Rb2PtCl3Br3 in R3m, No. 160 / PET-OMAD-S (machine-learned potential) / B0: 15 GPa
Cu2In2SSe3 in C2 / DFT-LDA / B0: 73 GPa
HfTiAs2Br2 in Pm, No. 6 / MACE-MPA-0+D3(BJ) (machine-learned potential) / B0: 31 GPa
Al4BP5 in Cm, No. 8 / SevenNet-0 (machine-learned potential) / B0: 98 GPa
WSiC2 in P63mc, No. 186 / DFT (PBEsol) / B0: 232 GPa
chalcopyrite BeSnP2 / r2SCAN+D3(BJ) / B0: 82 GPa
Ga2S3 in R-3c / r2SCAN meta-GGA / B0: 97 GPa [experimental value: Ga2S3 (Cc): bulk modulus 47 GPa (powder, high-pressure X-ray diffraction)]
Na2Li4InSb in R-3m, No. 166 / MACE-MPA-0 (machine-learned potential) / B0: 26 GPa
Al2InF9 in P-3m1, No. 164 / WC / B0: 103 GPa
W2MoCrC4 in Pmm2, No. 25 / SevenNet-0 (machine-learned potential) / B0: 317 GPa
TaNb6N7 in P-6m2, No. 187 / DFT (PBE) / B0: 319 GPa
TiIrO4 in Cmmm, No. 65 / MACE-MPA-0 (machine-learned potential) / B0: 207 GPa
ZrSiN2O in Cm, No. 8 / MACE-MPA-0 (machine-learned potential) / B0: 87 GPa
Ni2Al5 in R-3m, No. 166 / MACE-MPA-0 (machine-learned potential) / B0: 98 GPa
InGa2Sb2Bi in P3m1 / PET-OMAD-S (machine-learned potential) / B0: 43 GPa
zinc-blende InSb in F-43m, No. 216 / DFT (PBE) / B0: 37 GPa [experimental value: bulk modulus 47 GPa (zincblende)]
Hf3ZrNi7Ge6 in R-3m, No. 166 / SevenNet-l3i5 (machine-learned potential) / B0: 166 GPa
IrMoO5 in Amm2, No. 38 / PET-MAD-S 1.6 (machine-learned potential) / B0: 205 GPa
Sc3CdAg2Sn3 in Amm2, No. 38 / SevenNet-0 (machine-learned potential) / B0: 74 GPa
ScAl3Ga4O12 in R3, No. 146 / SevenNet-l3i5 (machine-learned potential) / B0: 204 GPa
Nb3C2I in P-3m1, No. 164 / PET-OMAD-S (machine-learned potential) / B0: 176 GPa
Al2SSe in P-6m2, No. 187 / r2SCAN+D4 / B0: 31 GPa
In2PSb in R3m, No. 160 / SevenNet-0 (machine-learned potential) / B0: 38 GPa
In2AlPAs2 in Imm2, No. 44 / DFT (PBEsol) / B0: 65 GPa